| compound | space group | case | method | remark | result | measured |
|---|---|---|---|---|---|---|
| LiNiInF6 | P-31c | - | PBE+U | - | volume 11.8 Å³ per atom | - |
| rock-salt AgCl | Fm-3m | - | MACE-MPA-0 (machine-learned potential) | without LO-TO splitting | highest zone-center phonon 87 cm⁻¹ | highest zone-centre phonon 105 cm⁻¹ (290 K, far-infrared reflection) |
| HfNb3Si4 | Pm | - | WC | - | density of states within about 0.2 eV of the Fermi level 0.509 states/eV per atom | - |
| Sn2Ge3S2Te3 | Cm | -2.4% [010] uniaxial strain | r2SCAN | - | longest distance from Sn to its first shell of neighbours 3.371 Å; mean transverse strain 1.010 % | - |
| Cd3Mg3S5Se | P3m1 | - | PBEsol | - | electron effective mass 0.19 electron masses | - |
| η2-AlCu | - | +1.6% strain along [100], no Poisson relaxation | LDA | - | density of states within about 0.2 eV of the Fermi level 0.205 states/eV per atom | - |
| AsNiO3 | R-3c | - | MACE-MPA-0 (machine-learned potential) | not the ground state; doubtful: it relaxed to a cell whose proportions differ from the given one's by over 8%; without LO-TO splitting | highest zone-center phonon 589 cm⁻¹ | - |
| Mg3Mn2O6 | R-3c | - | PBE+U | - | volume 10.6 Å³ per atom | - |
| Hf3SiO8 | Immm | - | PBEsol | - | hole mass (harmonic mean over directions) 1.711 m_e | - |
| Mn3Co3AsP2 | P-62m | shear strain of +4.5% between the [1-100] and [11-20] directions | PW91 | - | density of states at the Fermi level 0.526 states/eV per atom; spin polarisation near the Fermi level -32.60 %; largest spin moment on one atom 2.879 μB | - |
| SnPtTe4 | P3m1 | - | PBE+D3(BJ) | - | bulk modulus 49 GPa | - |
| tetragonal perovskite RbTaO3 | - | - | PBE | - | theoretical band gap 2.09 eV | - |
| TaNO | C2/m | +1.6% [001] uniaxial strain | PBEsol | - | volume 13.5 Å³ per atom | unstrained TaNO (C2/m): volume 13.51 Å³/atom (diffraction) |
| Sb2TaNbS8 | - | atomically thin sheet | PET-OMAD-S (machine-learned potential) | - | lowest optical phonon at the zone centre (negative if imaginary) 25.94 cm⁻¹ | - |
| WMo2VTe8 | Pm | +1% biaxial strain parallel to (001) | PBE | - | theoretical band gap 0.00 eV | - |
| MgAu4Sn | F-43m | - | MACE-MPA-0 (machine-learned potential) | - | formation energy -0.15 eV per atom | - |